Simulation summary

| Formula | Symmetry | Case | Method | Remark | Result | experiment |
|---|---|---|---|---|---|---|
| Ga2AlN3 | P3m1 | +3% uniaxial strain along [11-20] | B3LYP | - | calculated energy band gap 4.07 eV | Ga2AlN3 (alloy, P63mc): band gap 4.09 eV (film, photoluminescence peak) |
| Sb2SeTe2 | - | sheet, +1% uniaxial strain along a shortest lattice vector, other dimensions held | MACE-MPA-0 (machine-learned potential) | - | softest optical mode frequency at q = 0 (negative if unstable) 48.90 cm-1 | - |
| Cr2HfSi2 | Pbcm | - | PBE | - | magnetic moment 0.18 μ_B/atom | - |
| InGa3AlAs5 | C2 | C2 order with 50% unlike pairs | PBE+D3 | doubtful: it includes the strain energy of another functional's geometry | E − E(Imm2 order, 40% unlike pairs) -1.321 meV atom⁻¹ | - |
| tetragonal BaTiO3 | P4mm | +1.2% uniaxial strain along [001] | SevenNet-0+D3(BJ) (machine-learned potential) | - | strain energy E_s 0.380 meV atom⁻¹; uniaxial stress (tension positive) 0.737 GPa | - |
| ordered Sr0.5Ca0.5GaHF4 | I4/mmm | +2% biaxial strain in the (100) plane, other dimensions held | PBEsol | doubtful | conduction-band effective mass 2.67 m_0 | - |
| In2GaAs3 | Cm | - | MACE-MPA-0 (machine-learned potential) | - | average volume per atom 27.8 Å3/atom | - |
| La2YAlO6 | P4/mmm | - | BLYP | - | calculated energy band gap 1.98 eV | - |